| formula | symmetry | system | method | remark | result | experiment |
|---|---|---|---|---|---|---|
| Ba1 Ni1 O3 | P6₃mc, no. 186 | - | PBEsol | - | volume 13.0 Å³ per atom | volume 13.20 Å³/atom (diffraction) |
| ordered In₀.₅Al₀.₅Ag₃ | P6̄m2, no. 187 | - | r2SCAN+D3(BJ) | doubtful: it includes the strain energy of another functional's geometry | formation energy -0.03 eV per atom | - |
| In2Ga4P3Bi3 | P3m1 | - | r2SCAN | without LO-TO splitting | highest zone-center phonon 340 cm⁻¹ | - |
| ScGaN2 | P4/nmm | on the lattice of ScInN2 | HSE06 | - | computed band gap 1.87 eV | - |
| Al4 As5 B1 | I4̄, no. 82 | - | r2SCAN | - | electron effective mass 0.33 electron masses | - |
| LuGaSe2 | Pm | - | MACE-MPA-0 (machine-learned potential) | doubtful | shear modulus (Hill average) 35.15 GPa; Young's modulus (Hill average) 88.97 GPa; Poisson's ratio (Hill average) 0.266; longitudinal speed of sound in a polycrystal 3.833 km/s; transverse speed of sound in a polycrystal 2.166 km/s; elastic Debye temperature 254.8 K | - |
| Hf1 Mg1 N2 | R3̄m, no. 166 | - | PBEsol | without LO-TO splitting | highest zone-center phonon 647 cm⁻¹ | - |
| Al3 Au1 P4 | P3m1, no. 156 | - | PBEsol | - | density of states within about 0.2 eV of the Fermi level 0.302 states/eV per atom; shear modulus (Hill average) 26.97 GPa; Young's modulus (Hill average) 73.48 GPa; elastic constant C11 129.3 GPa; elastic constant C12 65.12 GPa; elastic constant C13 65.39 GPa | - |